Calculated properties

Crystal, Space group, Case, Method, Volume [Å³/atom], measured
SnSbCl, P3m1, at 2 GPa, DFT-LDA, 27.0, -
Al3InMg2O8, Cm, biaxially strained by -0.8% in the (100) plane, PET-OMAD-S+D3(BJ) (machine-learned potential), 10.2, -
FeMnBi2O6, P4/mmm, at 4 GPa, GGA-PBE, 11.4, -
TiS2 (titanium disulfide), P-3m1, -, PBE+D3(BJ), 18.0, volume 19.14 Å³/atom (diffraction)
NiPt2ZrSi4, Pm, uniaxial strain ∥ [001]: +2.4%, GGA-PBE, 15.8, -
TiHf3S8, Cmmm, -, GGA-PBEsol, 18.6, -
Nb3HfSe8, P-4m2, at 1 GPa, r²SCAN, 22.1, -
CdSnO2, P21/m, -, r2SCAN+rVV10, 16.7, -
Co6NbTa, P4/mmm, -, GGA-PBE, 12.0, -
Pd2PtCoSi4, Pm, uniaxial strain ∥ [010]: +1%, GGA-PBEsol, 13.8, -
TaLi2SbO6, P4/m, at 6 GPa, GGA-PBE, 11.1, -
LiZn4PBi2, P4/mmm, -, PET-MAD-S 1.6 (machine-learned potential), 27.3, -
Mg3SeTe2, Imm2, uniaxial strain ∥ [100]: +3%, GGA-PBEsol, 31.0, -
In2BAs3, P3m1, -, GGA-PBEsol, 23.2, -
Sn2HfN4, Pm, -, PET-MAD-S 1.6 (machine-learned potential), 16.3, -
TlO4Cl, F-43m, -, DFT-LDA, 16.1, volume 18.36 Å³/atom (diffraction)